DFT results

Within LDA, cubic AlSb(110) in F-43m (thickness t = 4.4 Å) is found to have an electron affinity of 3.89 eV. Experimentally, the (110) surface of AlSb (F-43m) has an electron affinity of 3.65 eV (single crystal, (110) face, photoelectric threshold minus gap).

Within PBEsol, orthorhombic BaSrZrMnO6 in Pmmm (remark: not the ground state) is found to have a net magnetization of 0.30 μB/atom.

Within r2SCAN, 2H-BaCoO3 is found to have an electronic density of states near the Fermi level (within about 0.4 eV) of 0.377 states/eV per atom, a spin polarization P close to the Fermi level of -93.64 % and a highest spin moment of any atom of 0.798 μ_B. As measured, it has an ordered moment of 0.53 μB (hexagonal, chains of face-sharing CoO6 octahedra, for Co, neutron powder diffraction).

Within PBE, orthorhombic SnSi2Ge3(010) in Imm2 (film thickness: 12.3 Å, termination: H) is found to have a theoretical energy band gap of 0.60 eV.

Within PBE, the (100) surface of NbMnGe4 in C2/m (12.6 Å film) is found to have a net magnetization of 0.33 μB/atom.

rhombohedral ordered Sr3Mg0.5Cd0.5IrO6 in R32 was studied in r2SCAN (remark: doubtful), where its electronic density of states near the Fermi level (within about 0.4 eV) equals 0.306 states/eV per atom and its spin polarization P close to the Fermi level equals -72.25 %.

Within PBE, Y substituting for Zr in HfZrO4 in Pban (1 in 4) is found to have a theoretical widest DOS gap near the Fermi level E_F of 4.183 eV and a theoretical gap between the highest occupied and lowest unoccupied levels of 0.000 eV.

Within RPBE, NbSF2 in P4/mmm is found to have an electronic density of states near the Fermi level (within about 0.4 eV) of 0.455 states/eV per atom.

Within PBE, the (0001) surface of TaGe2 in P6222 (11.4 Å film) is found to have an electronic density of states near the Fermi level (within about 0.2 eV) of 0.624 states/eV per atom.

A neutral N-site vacancy (next to 6 Ti) in monoclinic ordered Zr0.2Ti0.8N in C2/m (30-atom supercell) was studied in r2SCAN, where its electronic density of states near the Fermi level (within about 0.4 eV) equals 0.422 states/eV per atom.

Within r2SCAN, a 2D form of Hf2ZrSeS5 (remark: doubtful: it includes the strain energy of another functional's geometry) is found to have a heat of formation of -1.76 eV atom⁻¹.

Within LDA, Zn6S2Se3Te in Pm is found to have a direction-averaged hole mass m_h (harmonic mean) of 0.234 m_e.

C54 TiGe2(010) in Fddd (thickness t = 8.5 Å) was studied in r2SCAN, where its surface energy σ equals 1.32 J/m².

A 2D form of monoclinic As2O3 in P21/c (1-layer slab) was studied in PBE+D3(BJ), where its mean nearest-neighbour distance equals 1.814 angstrom, its distance between the outermost atomic planes equals 2.191 angstrom, its lattice constant a equals 4.617 angstrom and its unit cell dimension b equals 16.39 angstrom.

S-phase MgCuAl2(001) (thickness t = 3.5 Å) was studied in PBE, where its electronic density of states near the Fermi level (within about 0.2 eV) equals 0.787 states/eV per atom.

Within LDA, a 2D form of orthorhombic ordered W0.5Mo0.5O3 in Pmn21 (1-layer slab) (remark: doubtful) is found to have an electron affinity of 7.69 eV.